Calculated properties

crystal; symmetry; case; functional; remark; result; lab value
GdRu2; Fd-3m; +2.4% biaxial strain in the (001) plane, other dimensions held; DFT (LDA); -; "average nearest-neighbor distance 2.798 angstrom; minimum first-shell distance around Gd 3.087 angstrom; longest Gd–X distance (X = first-shell neighbor) 3.262 angstrom"; -
trigonal AlBN2; P-3m1; 8 GPa; DFT (LDA); -; calculated energy gap 1.05 eV; -
β-V2N; -; -0.5% [11-20] uniaxial strain; DFT-PBEsol; -; mean atomic volume 10.3 Å³ per atom; -
alpha-GeS; -; under biaxial strain of -1.5% in the (100) plane; rev-vdW-DF2; -; average electron effective mass 0.24 m₀; -
rhombohedral In4GaP3Sb2; R3m; under biaxial strain of +1.5% in the (0001) plane; DFT-PBEsol; -; mean atomic volume 28.4 Å³ per atom; -
orthorhombic ErCr3B3C; Cmcm; -; DFT-PBE; -; ΔEf 0.01 eV/atom; -
L12 TiZn3; Pm-3m; -; WC; -; mean atomic volume 14.2 Å³ per atom; volume = 15.20 Å³/atom (diffraction)
orthorhombic InAl; Cmmm; -; PBE+SOC; -; calculated energy gap 0.00 eV; -
NbMo3S6Se2; P3m1; -; GFN1-xTB (tight binding); -; mean atomic volume 17.8 Å³ per atom; -
orthorhombic Ag3Zn3Ge2; Pmm2; under biaxial strain of +2.4% in the (001) plane; r²SCAN+D3(BJ)-ATM; -; calculated energy gap 0.00 eV; -
CdZnS2; P3m1; -2.4% biaxial strain in the (0001) plane; Stillinger-Weber (force field); -; "total energy per atom referenced to zero strain 12.17 meV/atom; ⟨σ∥⟩ (tension positive) -3.575 GPa"; -
Ca2TiMnO6; P4/mmm; -; DFT (LDA); not the ground state; mean atomic volume 10.5 Å³ per atom; -
tetragonal Ni3Hg2Ga; P4/mmm; -; MACE-MPA-0 (machine-learned potential); -; frequency of the lowest Γ-point optical mode (negative values denote imaginary frequencies) 57.33 1/cm; -
monoclinic SnSi3C2Ge2; Pm; 15 GPa; DFT (r2SCAN); -; "longest C–X distance (X = first-shell neighbor) 1.914 angstrom; relative change in volume ΔV/V0 -10.40 %"; -
trigonal TiCuAl; P3m1; -; EAM (force field); -; mean atomic volume 15.7 Å³ per atom; -
cubic MnCo; Pm-3m; under biaxial strain of +3% in the (111) plane; SCAN; -; "N(E) within ~0.2 eV of EF 0.841 states/eV per atom; mean magnitude of the group velocity on the Fermi surface 3.322 10⁵ m/s; spin polarization around the Fermi energy 66.75 %; maximum site-projected spin moment 3.147 μB; total energy per atom referenced to zero strain 27.02 meV/atom; ⟨σ∥⟩ (tension positive) 11.71 GPa"; -
orthorhombic AlB3N2As2; Pmm2; -; PBE0@PBE; -; calculated energy gap 1.44 eV; -
monoclinic ScRh6C2Se2; Pm; -; DFT-PBEsol; -; "minimum first-shell distance around Sc 2.448 angstrom; longest Sc–X distance (X = first-shell neighbor) 2.535 angstrom"; -
rhombohedral Ga7P4As3; R3m; -; DFT-PBE; -; mean atomic volume 22.0 Å³ per atom; -
Ga2Al3P2As3; Imm2; -; DFT-PBEsol; -; direction-averaged hole mass mh (harmonic mean) 0.220 m₀; -
rhombohedral InAlO3; R32; under biaxial strain of -2.4% in the (10-10) plane; DFT-PBE; -; average electron effective mass 0.26 m₀; -
rhombohedral MgNiTi2O6; R3; under biaxial strain of +2% in the (0001) plane; hybrid DFT (HSE06); -; calculated energy gap 4.44 eV; -
C40 CrSi2; P6222; +3% uniaxial strain along [0001], other dimensions held; DFT-PBEsol; -; "average nearest-neighbor distance 2.507 angstrom; minimum first-shell distance around Cr 2.509 angstrom; longest Cr–X distance (X = first-shell neighbor) 2.524 angstrom"; -
cubic NdRh3C; Pm-3m; under biaxial strain of +0.75% in the (001) plane; DFT-PBEsol; doubtful; N(E) within ~0.2 eV of EF 0.167 states/eV per atom; -
cristobalite SiO2; P4_12_12; -; BKS (force field); doubtful; E − E(Ama2) -26.43 meV/atom; -
rhombohedral K4BeAs2; R-3m; -; DFT-PBEsol; -; mean atomic volume 33.6 Å³ per atom; volume = 34.33 Å³/atom (diffraction)
α-SnSe; Pnma; +2.25% uniaxial strain along [010]; rev-vdW-DF2; -; mean atomic volume 27.5 Å³ per atom; unstrained SnSe (Fm-3m): volume = 27.27 Å³/atom (diffraction)
fcc Au; -; -; DFT-PBE; -; "N(E) within ~0.2 eV of EF 0.292 states/eV per atom; mean magnitude of the group velocity on the Fermi surface 13.25 10⁵ m/s; Hill shear modulus 18.43 GPa; VRH Young's modulus 52.99 GPa; elastic modulus C11 155.0 GPa; elastic modulus C12 133.4 GPa"; shear modulus = 28.5 GPa (fcc), Young's modulus = 80 GPa (fcc, 293 K), C11 = 186 GPa (fcc, single crystal, 298 K), C12 = 163.1 GPa (fcc, 298 K)
defect chalcopyrite CdGa2Se4; I-4; -1.5% biaxial strain parallel to (001), zero out-of-plane strain; DFT-PBEsol; -; calculated minimum vertical band gap 1.295 eV; unstrained CdGa2Se4 (I-4): smallest direct gap = 2.5 eV (photoconductivity)
monoclinic In3P2As; Cm; -; DFT (r2SCAN); -; "ρ 5.007 g/cc; average nearest-neighbor distance 2.570 angstrom; unit-cell parameter a 15.65 angstrom; lattice constant b 4.215 angstrom; cell length c 10.05 angstrom; lattice angle β of the conventional cell 105.7 °"; -
Hf2SSe3; P-3m1; P-3m1 order with 25% unlike pairs; DFT-PBEsol; doubtful: it includes the strain energy of another functional's geometry; ΔE vs. P3m1 order 0.051 meV/atom; -
hexagonal NiCuAl2; P-6m2; in the AgCuAl2 lattice; DFT-PBEsol; doubtful; mean magnitude of the group velocity on the Fermi surface 5.623 10⁵ m/s; -